As measured, Nd2NiO4 (P42/ncm) has an ordered moment of 3.2 μB (for Nd, at 1.5 K, by neutron diffraction, on a polycrystal).
Task: estimate the GGA-PBEsol result for Nd2NiO4 (I4/mmm) (-1% (110) biaxial strain).
Answer: DOS within ~0.2 eV of EF 1.843 states/eV per atom, spin polarization ratio near the Fermi energy 91.37 %, largest local magnetic moment (spin contribution) 2.665 μB, total energy per atom referenced to zero strain 2.856 meV atom⁻¹ and ⟨σ∥⟩ (tension positive) -3.342 GPa

Q: What does GGA-PBE give for V6SnSb (Pm-3) (+2% biaxial strain in the (110) plane)?
A: The mass per unit volume is 7.347 g cm⁻³, the mean nearest-neighbor separation is 2.526 Å, the shortest V–neighbor distance in the first coordination shell is 2.392 Å, the distance from vanadium to the furthest atom in its first coordination sphere is 3.111 Å and the εzz (z normal to the (110) plane) is -2.057 %.

Task: estimate the GGA-PBE result for Si3GeN4SeO (P1).
Answer: calculated bandgap 3.71 eV

Task: estimate the GGA-PBEsol result for NiBi2 (C2/m) (-2.4% biaxial strain in the (001) plane).
Answer: DOS within ~0.2 eV of EF 0.486 states/eV per atom

Q: What does PET-OMat-S+D3(BJ) (machine-learned potential) give for Hf2ZrSSe5 (P3m1)?
A: The volume is 23.9 Å³ per atom.

Q: What does PET-OMAD-S (machine-learned potential) give for KNaMg2As2 (P4mm)?
A: The stiffness matrix element C44 is 10.94 GPa.

In experiments on unstrained AlAs (F-43m), the volume is 22.67 Å³/atom (diffraction).
Q: What does GGA-PBE give for zinc-blende AlAs (F-43m) (+1.5% biaxial strain in the (001) plane)?
A: The volume is 23.9 Å³ per atom.

Task: estimate the GGA-PBE result for Cs3FBr2 (P-6m2) (remark: doubtful; without LO-TO splitting).
Answer: ω_max(Γ) 184 1/cm

Q: What does GGA-PBEsol give for titanium orthosilicate (TiSiO4) (Cmmm)?
A: The K0 is 256 GPa.

Q: What does r²SCAN give for PbBi2SnO6 (R3) (remark: doubtful)?
A: The average electron effective mass is 0.83 m_e.

Q: What does GGA-PBEsol give for strontium hafnium oxide (SrHfO3) (Imma)?
A: The average electron effective mass is 0.58 m_e.

Q: What does SCAN give for HfSnS4 (C2/m) (remark: doubtful: it includes the strain energy of another functional's geometry)?
A: The formation enthalpy is -1.06 eV per atom.

Q: What does GGA-PBEsol give for BaBrI (F-43m)?
A: The minimum optical phonon frequency ω_min at the Γ point (imaginary modes negative) is 79.08 1/cm.

Task: estimate the LDA result for Mn3Ag2Cu5 (P4/mmm).
Answer: magnetic moment 1.05 μB per atom

When LuGaO3 (phase not stated) is measured, the density is 8.8 g/cm³.
Task: estimate the GGA-PBEsol result for LuGaO3 (P63/mmc).
Answer: cell parameter a 3.418 Å, c lattice constant 11.56 Å, mass per unit volume 8.310 g cm⁻³, mean nearest-neighbor separation 1.980 Å, shortest O–neighbor distance in the first coordination shell 1.907 Å and distance from oxygen to the furthest atom in its first coordination sphere 1.973 Å

Task: estimate the GGA-PBEsol result for SrMgSeTe (R3m).
Answer: harmonic mean of the directional hole effective masses 0.400 m_e